r2SCAN meta-GGA predicts that the Pt-Pb-Ga compound Pt2PbGa2 (P6_3/mmc, no. 194) has a bulk modulus of 114 GPa.
MACE-MPA-0 (machine-learned potential) gives the Ta-Co compound Ta4Co3 (P6/mmm, no. 191) a bulk modulus of 217 GPa.
DFT (PBEsol) predicts that I1 Li1 O2 Sr2 (R-3m, no. 166) has a bulk modulus of 49 GPa.
r2SCAN meta-GGA predicts that MgAl2O4 (Cmcm) has a bulk modulus of 221 GPa. As measured, it has a bulk modulus of 204 GPa (powder, X-ray diffraction in a helium-loaded diamond anvil cell).
r2SCAN meta-GGA gives CaLaGaSn (Amm2) a bulk modulus of 51 GPa.
MACE-MPA-0 (machine-learned potential) gives Ge1 Hf1 O8 Zr2 (Cmmm, no. 65) a bulk modulus of 185 GPa.
MACE-MPA-0+D3(BJ) (machine-learned potential) predicts that Cd4 Hg1 Se2 Te3 (R3m, no. 160) has a bulk modulus of 41 GPa.
DFT (PBEsol) predicts that Al2WO6 (P-31m) has a bulk modulus of 257 GPa.
MACE-MPA-0 (machine-learned potential) gives Ca2IrAlO6 (C2/m) a bulk modulus of 164 GPa.
r2SCAN+D3(BJ) predicts that Hf1 Pt2 S3 Se3 (P3m1, no. 156) has a bulk modulus of 45 GPa.
DFT (PBEsol) gives NaLiSe (Cmme) a bulk modulus of 21 GPa.
DFT (PBEsol) predicts that ZnSnBr6 (zinc tin bromide) (R-3, no. 148) has a bulk modulus of 25 GPa.
DFT (PBEsol) predicts that ZrPdGe (P63mc) has a bulk modulus of 150 GPa.
optB88-vdW gives the W-Zn compound WZn6 (Fm-3m, no. 225) a bulk modulus of 114 GPa.
DFT (PBEsol) gives As4 Nb2 Si4 Ta1 W1 (I4mm, no. 107) (cell parameters taken from TaWNb2Si4P4) a bulk modulus of 234 GPa.
r2SCAN meta-GGA predicts that Pt5Pd (P4/mmm) has a bulk modulus of 257 GPa.
CHGNet 0.3.0 (machine-learned potential) predicts that Cl3 F1 Mn1 Tl2 (Immm, no. 71) (remark: not the ground state) has a bulk modulus of 19 GPa.
PET-OMAD-S (machine-learned potential) gives Cu8Si (copper silicide) (I4/mmm, no. 139) a bulk modulus of 147 GPa.
DFT (PBEsol) gives Ca2BiI (R-3m) (on the lattice of Sr2BiI) a bulk modulus of 14 GPa.
SevenNet-l3i5 (machine-learned potential) gives Ir1 La1 O6 Sb1 (P312, no. 149) a bulk modulus of 140 GPa.
DFT (PBEsol) gives ZnTiN2 (zinc titanium nitride) (I-42d, no. 122) a bulk modulus of 172 GPa.
DFT-LDA gives AuS (P21/c) (remark: doubtful: it relaxed to a cell whose proportions differ from the given one's by over 8%) a bulk modulus of 75 GPa.
HSE06 hybrid DFT predicts that Bi1 Ga1 O6 Se1 (P312, no. 149) (cell parameters taken from BiGaTeO6) has a bulk modulus of 117 GPa.
PET-OMat-S (machine-learned potential) gives FeRh4Si2 (iron rhodium silicide) (R-3m, no. 166) a bulk modulus of 196 GPa.
PET-OMat-S (machine-learned potential) gives Hf2Mn2N (Cmmm) a bulk modulus of 139 GPa.
DFT (PBEsol) gives VS (vanadium sulfide) (I4_1md, no. 109) a bulk modulus of 187 GPa.
DFT-LDA gives Bi2Se2Te (Pm) a bulk modulus of 42 GPa.
PET-MAD-S 1.6 (machine-learned potential) predicts that Mg2PbF6 (magnesium lead fluoride) (P-31m, no. 162) has a bulk modulus of 75 GPa.
BEEF-vdW predicts that CaSn2Te3 (calcium tin telluride) (P-3m1, no. 164) has a bulk modulus of 36 GPa.
DFT (PBEsol) gives Ru4NiAl5 (C2/m) a bulk modulus of 210 GPa.
WC gives the Pd-Cd compound Pd3Cd (Pm-3m, no. 221) a bulk modulus of 165 GPa.
EAM (force field) predicts that the Fe-Co-Au compound FeCo3Au3 (R3m, no. 160) has a bulk modulus of 167 GPa.